DFT results

| Compound | Symmetry | Case | Method | Remark | Result | expt. |
|---|---|---|---|---|---|---|
| tetragonal Hf₄CoNi₃Ge₄ | I4̄2m, tetragonal | - | OFR2 | - | average DOS within approximately ±0.4 eV of the Fermi level 0.620 states/eV per atom | - |
| CaMgO2 | Pmmn | - | DFT-PBEsol | - | hole eff. mass (directional harmonic avg.) 0.891 mₑ | - |
| triclinic C₁₉Cr₂Fe₃O₁₉Sb₂ | P1̄, triclinic | -1% axial strain in the [010] direction | hybrid DFT (HSE06) | - | calculated Eg^dir 2.813 eV | - |
| TiSiSe | P4/nmm | - | DFT (r2SCAN) | doubtful: it relaxed to a cell whose proportions differ from the given one's by over 8% | E_f -0.94 eV atom⁻¹ | - |
| rhombohedral Rb₅CuAs₂ | R3̄m, rhombohedral | - | DFT-PBEsol | - | E_f -0.28 eV atom⁻¹ | - |
| hexagonal Ag₁₂Al₅Sn | P6̄2m, hexagonal | - | MACE-MPA-0 (machine-learned potential) | without LO-TO splitting | highest Γ-point phonon frequency 240 1/cm | - |
| tetragonal Ti₂InSi | P4/mmm, tetragonal | - | hybrid DFT (HSE06) | - | average DOS within approximately ±0.2 eV of the Fermi level 0.289 states/eV per atom; average Fermi velocity 6.025 10⁵ m/s | - |
| monoclinic Mg₂CdZnTe₄ | Cm, monoclinic | - | DFT-PBEsol | - | calculated electronic band gap 1.40 eV | - |
| rhombohedral BaCrF₆ | R3̄m, rhombohedral | opposite spins on successive (0001) layers | DFT (r2SCAN) | - | volume per atom 13.8 A^3/atom | BaCrF6 (R-3m): volume = 13.83 Å³/atom (diffraction) |
| orthorhombic MgPb₂Zn₃Te₆ | Pmm2, orthorhombic | - | DFT (r2SCAN) | - | CBM effective mass 0.32 mₑ | - |
| FePt2Pd6 | C2/m | +4.5% shear strain between [001] and [010] | AM05 | - | magnetization M 0.55 μB per atom | - |
| tetragonal Ti₂Fe₂In | P4/mbm, tetragonal | - | DFT-PBEsol | - | volume per atom 14.7 A^3/atom | - |
| wurtzite-stannite Cu₂ZnSnSe₄ | - | - | DFT (r2SCAN) | - | mass density 5.626 g cm⁻³; average nearest-neighbor distance ⟨dNN⟩ 2.433 Å; cell length a 8.018 Å; unit-cell edge length b 6.960 Å; cell parameter along the c axis 6.633 Å; average distance from the Sn site to its 4 nearest neighbors 2.582 Å | Cu2ZnSnSe4 (tetragonal, I-4): density = 5.657 g/cm³ (single crystal, grown by chemical transport, X-ray density) |
| tetragonal MnFe₅Al₆ | P4/mmm, tetragonal | strained +3.38% in shear between [110] and [001] | PBEsol+SOC | doubtful | average DOS within approximately ±0.4 eV of the Fermi level 1.082 states/eV per atom; maximum local spin moment 2.149 μ_B; maximum absolute site-resolved orbital moment m_orb 0.045 μ_B | - |
| orthorhombic Cu₂CrSe₄ | Aem2, orthorhombic | - | r²SCAN+rVV10 | doubtful: it includes the strain energy of another functional's geometry | E_f -0.17 eV atom⁻¹ | - |
| cubic Nb₃Pt | Pm3̄n, cubic | lattice fixed to that of Hf₃Pt | r²SCAN+rVV10 | - | average DOS within approximately ±0.2 eV of the Fermi level 1.393 states/eV per atom | - |
| SiBr4 | C2/c | at 8 GPa | DFT (LDA) | doubtful | hole eff. mass (directional harmonic avg.) 1.002 mₑ | - |
| full-Heusler MnCo₂Ge | - | biaxially strained by -0.8% in the (001) plane | hybrid DFT (HSE06) | - | magnetization M 1.32 μB per atom | unstrained MnCo2Ge (Fm-3m): saturation moment per atom = 1.25 μB (polycrystal, 4.2 K, magnetisation at 70 kOe) |
| rhombohedral GeSn₈C | R3m, rhombohedral | at 1 GPa | DFT-PBEsol | - | average DOS within approximately ±0.2 eV of the Fermi level 0.227 states/eV per atom | - |
| orthorhombic Mo₂NbSnS₈ | Amm2, orthorhombic | - | DFT (LDA) | - | average DOS within approximately ±0.4 eV of the Fermi level 0.470 states/eV per atom | - |
| orthorhombic CoGeF₄ | Pmn2₁, orthorhombic | - | hybrid DFT (HSE06) | - | magnetization M 0.50 μB per atom | - |
| PbSn2CdS4 | P2/m | - | DFT (LDA) | - | volume per atom 22.8 A^3/atom | - |
| tetragonal UCuP₂ | I4/mmm, tetragonal | - | DFT-PBEsol | - | average DOS within approximately ±0.2 eV of the Fermi level 1.299 states/eV per atom; spin polarisation of the electronic states near the Fermi level 62.13 %; maximum local spin moment 1.333 μ_B | - |
| Ga2Al2NAs3 | P-4m2 | - | DFT (r2SCAN) | - | volume per atom 19.5 A^3/atom | - |